DFT results

rhombohedral Sn7Ag4Se16 [No. 166] by HSE06 -> calculated smallest valence-to-conduction band separation at the same k-point 0.44 eV
tetragonal Ca5Ge2Po2 [No. 142] by HSE06 -> calculated smallest valence-to-conduction band separation at the same k-point 1.55 eV, calculated SOC-corrected band gap 1.39 eV
hexagonal Al2GaN3 [No. 169] by r2SCAN -> calculated smallest valence-to-conduction band separation at the same k-point 3.94 eV; vs expt.: Al2GaN3 (alloy, P63mc): band gap 4.87 eV (film, optical transmittance and reflectance)
rhombohedral CrAg3F6 [No. 148] by r2SCAN -> calculated smallest valence-to-conduction band separation at the same k-point 1.27 eV
GaAlGeSiSe2 [R-3m] by HSE06 -> calculated smallest valence-to-conduction band separation at the same k-point 0.91 eV, calculated SOC-corrected band gap 0.81 eV
SiAs2Te4 [P42/m] by HSE06 -> calculated smallest valence-to-conduction band separation at the same k-point 1.56 eV, calculated SOC-corrected band gap 1.14 eV
ScBe4C2N [R3m] by HSE06 -> calculated smallest valence-to-conduction band separation at the same k-point 2.70 eV
trigonal K2SbOF5 [No. 144] by r²SCAN+rVV10 -> calculated smallest valence-to-conduction band separation at the same k-point 3.74 eV